According to HSE06, the Mn3Ga4(0001) surface in R-3m (6.5 Å film) has a calculated band gap of 0.0 eV. At the PBEsol+DMFT level, the SrFeO2Cl(0 1 0) surface in C2/m (7.8 Å film) (remark: not the ground state) shows a calculated band gap of 3.9 eV. According to GGA-PBEsol, the (100) surface of SrCrMn2F8 in Cmmm (10.5 Å film) (remark: not the ground state) has a calculated band gap of 0.2 eV. According to LDA, the TiPo(10-10) surface in P6_3/mmc (12.9 Å film) has a calculated band gap of 0.0 eV. According to HSE06, V3C2 in Cmcm has a calculated band gap of 0.0 eV. At the HSE06 level, the (010) surface of Rb2H2Te in C2/c (5.9 Å film) shows a calculated band gap of 2.7 eV. At the HSE06 level, the KLi2F3(1 0 0) surface in I4/mmm (3.8 Å film) shows a calculated band gap of 7.7 eV. At the LDA level, the (11-20) surface of GdGa2 in P6/mmm (8.4 Å film) shows a calculated band gap of 0.0 eV. At the HSE06+D3(BJ) level, a 2D form of Ta2WS5Se in Cm (2 layers) shows a calculated band gap of 0.0 eV. According to BEEF-vdW, the CsCuF3(1 0 0) surface in I4/mcm (12.9 Å film) has a calculated band gap of 0.0 eV. At the HSE06 level, the CsRbPdSe2(0 1 0) surface in Imm2 (11.4 Å film) shows a calculated band gap of 1.1 eV. According to HSE12, the (100) surface of Sn2MnTe4 in C2/m (20.3 Å film) has a calculated band gap of 0.0 eV. According to HSE06+D3, a 2D form of ordered GaSe0.25S0.75 in C2/m (2 layers) has a calculated band gap of 2.9 eV. According to HSE06, LaAgGa2Al in I-4m2 has a calculated band gap of 0.0 eV. According to HSE06, the ZnSnSbBi(11-20) surface in R3m (4.5 Å film) has a calculated band gap of 0.9 eV. At the HSE06 level, Cs2Au4AsP in Amm2 shows a calculated band gap of 1.6 eV. According to TASK, ThNF in R-3m has a calculated band gap of 3.2 eV. In experiments on it, the band gap is 3.0 eV (approximate experimental value). According to AM05, Ti3NbCo8Al4 in Pm-3m has a calculated band gap of 0.0 eV. According to r²SCAN, the BiAsSe(1 1 0) surface in Pnma (8.7 Å film) has a calculated band gap of 1.1 eV. At the r2SCAN+D3(BJ) level, Ca2W2N5 in C2/m shows a calculated band gap of 0.0 eV. At the HSEsol level, the NaAlF4(1 1 0) surface in Cmcm (10.6 Å film) shows a calculated band gap of 8.3 eV. At the GW (G0W0 from r2SCAN) level, MgBeGe2P4 in C2 shows a calculated band gap of 2.1 eV. According to r²SCAN, InGa2P2Sb in Imm2 has a calculated band gap of 0.5 eV. According to HSE06, the FrScSe2(11-20) surface in P6_3/mmc (8.0 Å film) has a calculated band gap of 2.8 eV.